O9SnSr3Ti2 (No. 164), -2.4% uniaxial strain parallel to [11-20] / SevenNet-l3i5 (machine-learned potential) / atomic volume: 13 Å³/atom
Ga2Sc (No. 63) / HSE06 / atomic volume: 19 Å³/atom [experiment: Ga2Sc (Imma): volume = 18.06 Å³/atom (diffraction)]
Ga2AlPSb2 (P3m1), -2% biaxial strain in the (10-10) plane / HSE06 / atomic volume: 25 Å³/atom
NbSe4W (No. 8) / r2SCAN+rVV10 / atomic volume: 21 Å³/atom
Bi2O2Se (No. 139) / PBEsol+D3 / atomic volume: 18 Å³/atom [experiment: volume = 18.49 Å³/atom (diffraction)]
In2Pd (No. 225) / rSCAN / atomic volume: 22 Å³/atom
Hf2InPd (No. 123) / r2SCAN-L / atomic volume: 20 Å³/atom
B8 AlAs / AM05 / atomic volume: 18 Å³/atom [experiment: AlAs (F-43m): volume = 22.67 Å³/atom (diffraction)]
ClNa / PBEsol / atomic volume: 22 Å³/atom [experiment: volume = 22.19 Å³/atom (diffraction)]
ordered MgS0.25Se0.75 (No. 221) / r2SCAN / atomic volume: 20 Å³/atom
BaAs2 (P21/m) / PBEsol / atomic volume: 28 Å³/atom [experiment: BaAs2 (Pc): volume = 28.99 Å³/atom (diffraction)]
AuBr2Cs3 (No. 139) / MACE-MPA-0 (machine-learned potential) / atomic volume: 49 Å³/atom
Pt5SbZr (No. 123) / r2SCAN+SOC / atomic volume: 18 Å³/atom
GaMnRh2 (No. 225) / SevenNet-0 (machine-learned potential) / atomic volume: 14 Å³/atom
AsMg2N3 (No. 36) / PBEsol+D3(BJ) / atomic volume: 12 Å³/atom
V2Nb4C3 (P-3m1) / PET-OMAD-S (machine-learned potential) / atomic volume: 13 Å³/atom
ClFHNa (No. 31) / r2SCAN+D3(BJ)-ATM / atomic volume: 16 Å³/atom
NiSnO3 (R3c) / r2SCAN50 (remark: not the ground state) / atomic volume: 11 Å³/atom
Ag2InSb2Sn (No. 160), -2.25% uniaxial strain parallel to [0001] / HSE06 / atomic volume: 26 Å³/atom
ScSi (No. 62) / r2SCAN / atomic volume: 18 Å³/atom
PdPtZr2 (No. 38) / HISS / atomic volume: 19 Å³/atom
As2CuSn (No. 122) / optPBE-vdW / atomic volume: 25 Å³/atom
Ca3N2OZn (No. 123) / r2SCAN / atomic volume: 15 Å³/atom
Cl4Pb (No. 121), at p = 4.5 GPa / sX-LDA / atomic volume: 23 Å³/atom [experiment: Cl4Pb (C2/c) at ambient pressure: volume = 30.40 Å³/atom (150 K, diffraction)]
Ag2Hf3Pd (No. 123) / PET-OMat-S (machine-learned potential) (remark: doubtful: it relaxed to a cell whose proportions differ from the given one's by over 8%) / atomic volume: 19 Å³/atom
Pb2InO3F (P4/nmm) / PBEsol / atomic volume: 16 Å³/atom
Ag3Au3O4 (No. 166) / PET-OMat-S (machine-learned potential) / atomic volume: 17 Å³/atom
CrRh2Sn (No. 139), +1% uniaxial strain parallel to [110] / SevenNet-l3i5 (machine-learned potential) / atomic volume: 15 Å³/atom
Cd3PBrI2 (Pm), +0.75% uniaxial strain along [010] / CHGNet 0.3.0 (machine-learned potential) / atomic volume: 37 Å³/atom
GaLiSrZn2 (No. 44) / HSE12+SOC / atomic volume: 22 Å³/atom
AlNaO6Pb2 (No. 146) / LDA / atomic volume: 12 Å³/atom
F2Fe2OPb2S2 (No. 139) / HISS / atomic volume: 17 Å³/atom